formula	space group	case	method	remark	result	experiment
Hf$_{4}$ZrN$_{5}$	R$\bar{3}$m	-	PET-OMat-S (machine-learned potential)	without LO-TO splitting	highest Γ-point phonon frequency 513 cm-1	-
FeCoPt	P3m1	-	DFT-r2SCAN	-	total magnetic moment per atom 1.7 μB/atom	-
La$_{2}$TiBiO$_{6}$	R3	pressurized to 2 GPa	PBE+U	-	total magnetic moment per atom 0.1 μB/atom	-
Mo2Se3Te	P3m1	-1.5% uniaxial strain along [11-20]	r2SCAN+D3(BJ)	-	average volume per atom 21 Å³ per atom	-
Sr3Fe2O5	Immm	+1% biaxial strain in the (001) plane	optB86b-vdW	-	electronic DOS in a window of about ±0.2 eV centered on the Fermi energy 0.521 states/eV per atom; spin polarisation in the vicinity of the Fermi level -71.41 %; largest local spin magnetic moment μ$_{spin}$ 2.294 μB	unstrained Sr3Fe2O5 (Immm): ordered moment = 2.76 μB (for Fe, 1.4 K, neutron powder diffraction)
Cs$_{2}$ClBr	Fm$\bar{3}$m	-	DFT-PBEsol	-	G$_{Hill}$ 9.24 GPa; modulus of elasticity (Hill average) 23.46 GPa; elastic stiffness coefficient c$_{11}$ 33.73 GPa; elastic stiffness coefficient c$_{12}$ 8.62 GPa; elastic stiffness coefficient c$_{44}$ 7.51 GPa	-
Ag$_{2}$ScAlO$_{4}$	P$\bar{3}$m1	-	revPBE	-	average volume per atom 13 Å³ per atom	-
Cu$_{2}$In$_{5}$	I4/mmm	pressurized to 8 GPa	DFT-r2SCAN	-	electronic DOS in a window of about ±0.2 eV centered on the Fermi energy 0.350 states/eV per atom	-
TaCo$_{4}$Ni$_{3}$Si$_{4}$	Pm	-	DFT-r2SCAN	doubtful: it includes the strain energy of another functional's geometry	E$_{form}$ -0.3 eV/atom	-
NbRu$_{2}$Mo	P4mm	-	DFT-PBEsol	-	ρ 10.69 g cm⁻³; nearest-neighbor distance averaged over all atoms 2.571 Å; a-axis lattice constant 3.158 Å; unit-cell parameter c 6.092 Å; average distance from the Ru site to its first coordination shell 2.831 Å	-
Ca3PtCrO6	C2/c	-	PBE+U	-	largest local spin magnetic moment μ$_{spin}$ 3.680 μB	-
CdMn$_{2}$ZnTe$_{4}$	Cm	-2% (001) biaxial strain	DFT-PBEsol	-	largest local spin magnetic moment μ$_{spin}$ 4.228 μB; strain energy per atom 4.437 meV atom⁻¹; half-trace of the in-plane stress tensor (compression negative) -1.102 GPa	-